First-principles data

## Ti2N [P-31m]
MACE-MPA-0 (machine-learned potential) results
cell volume per atom: 12 Å3/atom
observed: Ti2N (I41/amd): volume 12.58 Å³/atom (diffraction)